Crystal & Space group & System & Functional & Average volume per atom [Å^3/atom] & lab value \\
\hline
tetragonal Rb$_{2}$GeBr$_{2}$I$_{2}$ & I4/mmm & - & r2SCAN meta-GGA & 39.6 & - \\
orthorhombic Ti$_{3}$Rh$_{5}$Al$_{4}$ & Pmm2 & - & GGA-PBEsol & 14.3 & - \\
NdS3 & Cmcm & at 1 GPa & rev-vdW-DF2 & 20.1 & - \\
rhombohedral Ca$_{6}$MoWO$_{12}$ & R-3 & +3% uniaxial strain along [11-20] & PET-OMAD-S (machine-learned potential) & 13.8 & - \\
rhombohedral MgSc$_{2}$SiO$_{6}$ & R-3 & - & HSE06 hybrid DFT & 9.9 & - \\
monoclinic magnesium orthostannate (Mg$_{2}$SnO$_{4}$) & C2/m & - & GGA-PBEsol & 11.4 & - \\
tetragonal carbon dioxide (CO$_{2}$) & P4$_{2}$/mnm & at 2 GPa & r2SCAN+D3(BJ) & 12.2 & CO2 (Pa-3) at ambient pressure: volume 14.82 Å³/atom (150 K, diffraction) \\
orthorhombic Zr$_{3}$Bi$_{2}$Sn & Cmcm & - & PET-OMAD-S (machine-learned potential) & 24.1 & - \\
KNa4Cl5 & Immm & - & GGA-PBEsol & 23.8 & - \\
trigonal CaEu$_{2}$Al$_{6}$Ge$_{6}$ & P-31m & -4.5% biaxial strain in the (0001) plane & MACE-MPA-0 (machine-learned potential) & 21.3 & - \\
Pd4SnSb & P4mm & - & GGA-PBEsol & 17.4 & - \\
monoclinic BiSbP$_{2}$Te$_{6}$ & Cm & -4.5% biaxial strain in the (100) plane & rev-vdW-DF2 & 29.0 & - \\